DFT results

yttrium iron zinc carbide Y2FeZnC [P4/mmm] | HSEsol | volume: 17 Å³ per atom
strontium nickel copper antimonide Sr2NiCuSb2 [P-6m2] | HISS+SOC | volume: 26 Å³ per atom
1T-palladium disulfide | LDA (remark: doubtful: it relaxed to a cell whose proportions differ from the given one's by over 8%) | volume: 16 Å³ per atom [measured: PdS2 (Pbca): volume 18.99 Å³/atom (diffraction)]
LiYSSe [R3m] | PET-OMat-S (machine-learned potential) | volume: 22 Å³ per atom
strontium silver oxide SrAgO2 [C2/m] | LDA | volume: 15 Å³ per atom
cesium rubidium sodium antimonide Cs3RbNa2Sb2 [P3m1] | HSE06 | volume: 45 Å³ per atom
Nb2W3C2N3 [P-6m2] | OFR2 | volume: 11 Å³ per atom
Sc-Rh-Cu compound ScRhCu2 [P4/mmm] | PET-MAD-S 1.6 (machine-learned potential) | volume: 14 Å³ per atom
GeMoTe3 [R-3] | r2SCAN+rVV10 | volume: 29 Å³ per atom
sodium aurate [Cmcm] | PBEsol | volume: 15 Å³ per atom
In-Sc-Ni compound In2Sc2Ni [Fmmm] | HSE12s (remark: doubtful: the k-mesh, or the interpolation on it, may be too coarse) | volume: 21 Å³ per atom
Ca5OSe4 [I-4m2] | r2SCAN | volume: 30 Å³ per atom
Lu2CN2O2 [P-3m1] | SevenNet-0 (machine-learned potential) | volume: 13 Å³ per atom
Sr-Mg-Zn compound SrMgZn [P4/nmm] | HSE06 | volume: 29 Å³ per atom
Sr-Pd-Zn-Al compound SrPdZnAl2 [I4mm] | PBEsol | volume: 20 Å³ per atom
Ti-Pt compound Ti5Pt [Cmmm] | PBEsol | volume: 16 Å³ per atom
BaZn2GeAl [I4mm] | r2SCAN | volume: 22 Å³ per atom
NiPt3Si8 [Pm-3m] | r2SCAN | volume: 15 Å³ per atom
InAlPAs [R3m], +1% biaxial strain in the (0001) plane | PET-MAD-S 1.6 (machine-learned potential) | volume: 25 Å³ per atom
Cu10AgAu [C2/m] | MACE-MPA-0 (machine-learned potential) | volume: 13 Å³ per atom
InScO3 [P63/mmc] | PBEsol | volume: 13 Å³ per atom
KHBr2 [I4/mcm] | PBEsol | volume: 27 Å³ per atom
thallium cobalt trichloride [P6_3/mmc], -0.8% biaxial strain in the (10-10) plane | r2SCAN | volume: 24 Å³ per atom
chalcopyrite AgFeSe2 [I-42d] | BEEF-vdW | volume: 25 Å³ per atom
Sr-Mg-Zn-Ga compound SrMgZnGa2 [I-4m2], at 2 GPa | HISS | volume: 21 Å³ per atom
alpha-titanium | GFN1-xTB (tight binding) | volume: 18 Å³ per atom [measured: volume 17.66 Å³/atom (diffraction)]
H4GeNCl3 [R3] | LDA | volume: 16 Å³ per atom
CsHS [P21/m] | r2SCAN+D4 | volume: 31 Å³ per atom
silicon ditelluride [I-42d] | LDA (remark: doubtful: it relaxed to a cell whose proportions differ from the given one's by over 8%) | volume: 31 Å³ per atom
silicon phosphide [R3m] | r2SCAN+D3(BJ) | volume: 20 Å³ per atom [measured: SiP (Cmc21): volume 20.64 Å³/atom (293 K, diffraction)]
tin cadmium telluride SnCd3Te4 [I-42m] | PBEsol | volume: 37 Å³ per atom
RbNaSe [P4/nmm] | HSE06 | volume: 31 Å³ per atom